Calculated properties

We ran HSE06 on rhombohedral NbLaCa2O6 (R3) (pressurized to 4 GPa) and found that its calculated smallest direct gap is 5.416 eV. When rhombohedral SnNiF6 (R-3) (pressurized to 10 GPa) is calculated with r²SCAN (remark: without LO-TO splitting), the ω_max(Γ) is 636 cm^-1. We ran r²SCAN on cubic AlNbTaTi (F-43m) (remark: without LO-TO splitting) and found that its ω_max(Γ) is 310 cm^-1. When tetragonal PtPd2Mn (P4/mmm) is calculated with LDA, the density of states N(E) averaged over approximately EF ± 0.2 eV is 1.073 states/eV per atom, the mean Fermi velocity ⟨vF⟩ is 3.069 10⁵ m/s, the spin polarisation in the vicinity of the Fermi level is 30.57 % and the largest single-site spin moment (m_max) is 3.434 Bohr magnetons. We ran SCAN on MgPdGa (I4mm) (remark: doubtful: it includes the strain energy of another functional's geometry) and found that its formation energy is -0.6 eV per atom. We ran HSEsol on W2Al2S5O3 (P1) and found that its cell volume per atom is 15 Å³ per atom. We ran MACE-MPA-0 (machine-learned potential) on orthorhombic FeCr2 (Cmcm) and found that its Hill-averaged shear modulus GH is 95.43 GPa, its Hill-averaged Young's modulus is 239.4 GPa, its VRH Poisson's ratio is 0.254, its longitudinal acoustic velocity (polycrystalline average) is 6.176 km s⁻¹, its transverse sound velocity vt of the polycrystalline aggregate is 3.545 km s⁻¹ and its Debye characteristic temperature from elastic data is 517.1 K. When hexagonal MoAlSiN (P63mc) is calculated with HISS, the calculated energy band gap is 0.0 eV. We ran r2SCAN+D3(BJ)-ATM on K3YNb2O8 (P-3m1) (remark: without LO-TO splitting) and found that its ω_max(Γ) is 902 cm^-1. When cubic Ni3Au (Pm-3m) is calculated with HISS, the lowest optical-branch frequency at the BZ center (negative for an imaginary mode) is 153.7 cm^-1. We ran r²SCAN on trigonal Hg2Ag2LaMg (P-3m1) (remark: without LO-TO splitting) and found that its ω_max(Γ) is 185 cm^-1. We ran PET-OMat-S (machine-learned potential) on tetragonal Pd2Fe2Cr (I4/mmm) and found that its cell volume per atom is 13 Å³ per atom. When trigonal Al3CuMo4 (P3m1) (using the Ti4CuAl3 cell parameters) is calculated with BLYP, the density of states N(E) averaged over approximately EF ± 0.2 eV is 0.900 states/eV per atom. We ran rVV10 on trigonal TaFeCSe2 (P3m1) and found that its incompressibility is 63 GPa. When tetragonal Pt3Mo (I4/mmm) is calculated with PBEsol (remark: without LO-TO splitting), the ω_max(Γ) is 185 cm^-1. We ran rVV10 on rhombohedral VHf2S3Se3 (R3) (remark: without LO-TO splitting) and found that its ω_max(Γ) is 306 cm^-1. We ran vdW-DF-cx on TaPd2 (Immm) and found that its density of states N(E) averaged over approximately EF ± 0.2 eV is 0.584 states/eV per atom and its mean Fermi velocity ⟨vF⟩ is 5.284 10⁵ m/s. We ran PBEsol on orthorhombic Al3Au5CoZr3 (Imm2) and found that its cell volume per atom is 17 Å³ per atom. When orthorhombic Nb2Hf (Cmcm) is calculated with r²SCAN, the lowest optical-branch frequency at the BZ center (negative for an imaginary mode) is 63.29 cm^-1. We ran PET-OMat-S (machine-learned potential) on orthorhombic GaAgTi (Amm2) and found that its cell volume per atom is 17 Å³ per atom. We ran PBEsol on hexagonal SnNi3La2 (P-6m2) and found that its incompressibility is 86 GPa. We ran HSE06 on rhombohedral SnI2 (R-3m) (using the PbI2 cell parameters) and found that its calculated smallest direct gap is 2.447 eV. As measured, SnI2 (layered 2H-PbI2 type (1T) monolayer, P-3m1) has a band gap of 2.9 eV (monolayer, film, scanning tunnelling spectroscopy). We ran r²SCAN on Ba2Pd3Ga (Pmm2) (on the lattice of Ba2Au3Ga) (remark: without LO-TO splitting) and found that its ω_max(Γ) is 170 cm^-1. We ran HSE06 on Rb2KInIBr3 (Pm) and found that its highest zone-center phonon frequency of the computed cell is 117.7 cm^-1 and its mixing enthalpy with respect to P2/m Rb2KInBr4 and P2/m Rb2KInI4 is 7.322 meV/atom.